Calculated properties

Q: What does DFT (LDA) give for Ni (Fd-3m) (at 4.5 GPa)?
A: The volume is 10.3 Å³ per atom.
In experiments on Ni (Fm-3m) at ambient pressure, the volume is 10.94 Å³/atom (diffraction).

Q: What does rigid-ion Morse (force field) give for ferroelectric orthorhombic ZrO2 (ε_[001] = +1.5%, uniaxial)?
A: The volume is 11.5 Å³ per atom.
Measurements on unstrained ZrO2 (Pca21) find a volume of 11.28 Å³/atom (diffraction).

Task: estimate the rigid-ion Morse (force field) result for Ruddlesden–Popper Sr3Ti2O7 (I4/mmm) (under biaxial strain of -2% in the (001) plane).
Answer: volume 12.8 Å³ per atom
When unstrained Sr3Ti2O7 (I4/mmm) is measured, the volume is 12.92 Å³/atom (diffraction).

Q: What does revPBE give for MoSi2 (Fm-3m)?
A: The volume is 17.0 Å³ per atom.
As measured, MoSi2 (I4/mmm) has a volume of 13.42 Å³/atom (diffraction).

Task: estimate the TPSS result for rock-salt ScN.
Answer: volume 11.5 Å³ per atom
As measured, it has a volume of 10.94 Å³/atom (diffraction).

Task: estimate the DFT-PBEsol result for hexagonal diamond Sn.
Answer: volume 34.8 Å³ per atom
In experiments on Sn (I41/amd), the volume is 27.06 Å³/atom (298 K, diffraction).

Q: What does DFT-PBEsol give for Li2SnWO6 (P4/m) (at 5 GPa)?
A: The volume is 10.9 Å³ per atom.

Task: estimate the DFT (LDA) result for NiSi (Fm-3m).
Answer: volume 12.6 Å³ per atom
In experiments on NiSi (Pnma), the volume is 12.09 Å³/atom (diffraction).